At the HSE06 level, Sr2WTiO6 [C2/m] shows a bulk elastic modulus of 197 GPa.

According to rVV10, Au2ClF3 [C2] (C2-type order, 50% pairs of dissimilar atoms) has a unit cell dimension a of 6.176 Å, a lattice parameter b of 6.429 Å, a unit-cell edge length c of 5.420 Å, a mass per unit volume of 7.552 g/cm³ and a mean NN distance of 2.181 Å.

At the rSCAN level, MgCdZn2O4 [Cmmm] (remark: doubtful: it includes the strain energy of another functional's geometry) shows a heat of formation of -1.81 eV/atom.

At the PBEsol level, ScMnAl [Imma] shows a net magnetic moment μ of 0.00 Bohr magnetons per atom.

According to HSE06, Cu3AsS4 [Amm2] has a computed band gap Eg of 0.00 eV. Experimentally, Cu3AsS4 (Pmn21) has a band gap of 1.24 eV.

At the HSE06 level, Nb2LiKS6 [R3] (+3% (10-10) biaxial strain, out-of-plane dimension fixed) shows a computed band gap Eg of 2.07 eV.

At the HSE06 level, W3S2 [I4/mmm] shows a near-Fermi-level density of states (DOS, window half-width ≈ 0.2 eV) of 0.714 states/eV per atom.

At the LDA level, zinc blende CdSe shows a bulk elastic modulus of 60 GPa. When CdSe (P63mc) is measured, the bulk modulus is 53 GPa.

According to MACE-MPA-0 (machine-learned potential), Ba2ScBiSn2O9 [Cmmm] has a volume of 14.2 Å³/atom.

According to HSE06, SrBaGeS4 [P2_1/m] (-2.4% strain applied along the [100] axis) has a unit cell dimension a of 6.649 Å, a lattice parameter b of 6.823 Å, a unit-cell edge length c of 8.642 Å, a mass per unit volume of 3.801 g/cm³, a mean NN distance of 2.449 Å and a shortest S–neighbor distance in the first coordination shell of 2.193 Å.

At the r²SCAN+rVV10 level, MnSe [P-3m1] (biaxially strained by +2% in the (0001) plane) shows a largest local magnetic moment (spin contribution) of 4.323 μB, a median optical transition energy of 5.211 eV, a strain energy of 6.401 meV per atom and a half-trace of the in-plane stress tensor (compression negative) of 1.875 GPa.

According to PBEsol, GaAlCs2C4O12 [P-1] (-1% strain applied along the [100] axis) has a photon energy at which the absorption coefficient reaches 10 μm⁻¹ of 5.189 eV, an optical reflectance for 589 nm light of 7.669 %, a RI at 589 nm of 1.766, a k at 589 nm of 0.000, a RI at 193 nm of 2.155 and a k at 193 nm of 0.550.

At the PBEsol level, Al7AsSb6 [I-4m2] shows a me* of 0.19 m_e.

According to PBEsol, CuNiCo [P3m1] (12 GPa) has a unit cell dimension a of 2.422 Å, a unit-cell edge length c of 5.991 Å, a mass per unit volume of 9.889 g/cm³, a mean NN distance of 2.398 Å, a shortest Co–neighbor distance in the first coordination shell of 2.386 Å and a maximum first-shell Co–neighbour separation r_max of 2.467 Å.

At the PET-MAD-S 1.6+D3(BJ) (machine-learned potential) level, MoW2S4Te2 [Cm] shows a bulk elastic modulus of 40 GPa.

At the r2SCAN level, GaNi9Sc2 [P4/mmm] (biaxially strained by +2.4% in the (001) plane) shows a net magnetic moment μ of 0.18 Bohr magnetons per atom.

According to PBEsol, V2CoIrSi2 [P-4m2] has a computed Eg (direct) of 0.354 eV.

According to r²SCAN+D3(BJ), C12H6S6 [C2/c] (on the lattice of C12H6Se6) (remark: doubtful) has a me* of 2.24 m_e.

At the r²SCAN+rVV10 level, Sc4SiSe2S [Pmmm] (remark: doubtful: it includes the strain energy of another functional's geometry) shows an energy difference ΔE with respect to the I4/mmm ordered configuration of 15.50 meV per atom.

According to r2SCAN, ordered PuSe0.25S0.75 [Pm-3m] has a near-Fermi-level density of states (DOS, window half-width ≈ 0.2 eV) of 3.087 states/eV per atom, a spin polarization near the Fermi level of 91.53 % and a largest local magnetic moment (spin contribution) of 5.536 μB.

At the PET-MAD-S 1.6 (machine-learned potential) level, Hf3ScC2Te2 [P-3m1] (P-3m1-type order, 17% pairs of dissimilar atoms) shows a bulk elastic modulus of 129 GPa.

At the PBEsol level, ZnRh3Ca2 [R-3m] (uniaxial [0001] strain of +2%, laterally clamped) shows a near-Fermi-level density of states (DOS, window half-width ≈ 0.2 eV) of 0.966 states/eV per atom, a strain energy of 3.940 meV per atom and a σ_uniaxial (tensile > 0) of 3.689 GPa.

At the MS-B86bl level, ScSiSe3 [Cmc2_1] (in the unit cell of ScGeSe3) shows a near-Fermi-level density of states (DOS, window half-width ≈ 0.2 eV) of 0.207 states/eV per atom.

According to PBEsol, Ru3Co [Imm2] has a near-Fermi-level density of states (DOS, window half-width ≈ 0.2 eV) of 1.059 states/eV per atom, an avg. Fermi velocity vF of 3.889 10⁵ m/s, a spin polarization near the Fermi level of 5.76 %, a shear modulus (VRH average) of 171.7 GPa, a VRH Young's modulus of 437.0 GPa and a largest local magnetic moment (spin contribution) of 0.529 μB.

According to r2SCAN, CuCsSe [P6_3/mmc] (in the unit cell of TlCuSe) has a shear modulus (VRH average) of 35.20 GPa, a VRH Young's modulus of 91.69 GPa, an elastic stiffness c11 of 126.2 GPa, an elastic stiffness c12 of 58.40 GPa and an elastic stiffness c13 of 56.41 GPa.

According to WC, PtS [P42/mmc] (-0.75% biaxial strain in the (001) plane) has a lowest optical phonon frequency at Γ (imaginary shown as negative) of 105.3 cm-1.

According to MACE-MPA-0 (machine-learned potential), NiCo2NbSi5 [P3m1] has a heat of formation of -0.41 eV/atom.

According to PBEsol, InScTe2 [P-3m1] has a bulk elastic modulus of 37 GPa.

At the vdW-DF2 level, Li3FrS2 [P-3m1] shows an elastic stiffness c13 of 7.37 GPa, an elastic stiffness c33 of 10.08 GPa, an elastic stiffness c44 of 6.93 GPa, a VRH Poisson's ratio of 0.292, an isotropic aggregate VP of 2.485 km s⁻¹ and a transverse sound velocity vt of the polycrystalline aggregate of 1.347 km s⁻¹.

According to PET-OMAD-S (machine-learned potential), Mo4Nb2Ti [R3m] (remark: without LO-TO splitting) has a highest-frequency Γ mode without LO–TO splitting of 236 cm-1.

At the r²SCAN+D3(BJ) level, C10H8N3O6V [C2] shows a unit cell dimension a of 9.269 Å, a lattice parameter b of 12.27 Å, a unit-cell edge length c of 6.354 Å, a mass per unit volume of 1.923 g/cm³, a mean NN distance of 1.192 Å and a conventional-cell β of 130.7 °. Experimentally, it has a = 9.349, b = 12.426, c = 6.436 Å (single crystal, 293 K, single-crystal X-ray diffraction, on the paper's own axes).

According to r²SCAN+D3(BJ), TiCl2 [Fmm2] (+1% (010) biaxial strain, out-of-plane dimension fixed) (remark: doubtful) has a me* of 1.26 m_e.